formula & symmetry & theory & theoretical Eg [eV] & measured \\
\hline
MgCN2 & R-3m & GW (G0W0@r²SCAN) & 6.75 & - \\
Li22Mg5Mn4N18 & P1 & r²SCANh & 0.61 & - \\
kesterite-type Cu2ZnGeS4 & - & hybrid DFT (HSE06) & 1.91 & band gap = 2.25 eV (single crystal, spectroscopic ellipsometry at room temperature) \\
α-Cu3V2O8 & P-1 & r²SCAN+U & 1.83 & band gap = 2.18 eV (powder, diffuse reflectance) \\
Mg2Ta2O5 & P-3m1 & DFT (r2SCAN) & 0.36 & - \\
K3Na2Sr3Nb4Mo4O24 & P4/mmm & DFT (r2SCAN) & 0.00 & - \\
Pt3Se2 & C2/m & r²SCAN+rVV10 & 0.00 & - \\
V2O5 & C2/m & hybrid DFT (HSE06) & 3.54 & V2O5 (phase not stated): optical gap = 2.2 eV (undoped) \\
Fe3Pd2Pt & P4/mmm & DFT (r2SCAN) & 0.00 & - \\
CsSrI3 & Pnma & hybrid DFT (HSE06) & 5.09 & - \\
(NO2)Zr2(PO4)F6 & I41md & hybrid DFT (HSE06) & 4.14 & - \\
Al4Nb3O13F & P3 & hybrid DFT (HSE06) & 4.92 & - \\
GaHfN2 & P-3m1 & DFT (r2SCAN) & 0.67 & - \\
LiMnN & P4/nmm & hybrid DFT (HSE06) & 1.95 & - \\
La2FeS4 & P21/m & HSE06+D3 & 1.31 & - \\
Pd3Sc2S6 & Im-3m & hybrid DFT (HSE06) & 2.50 & - \\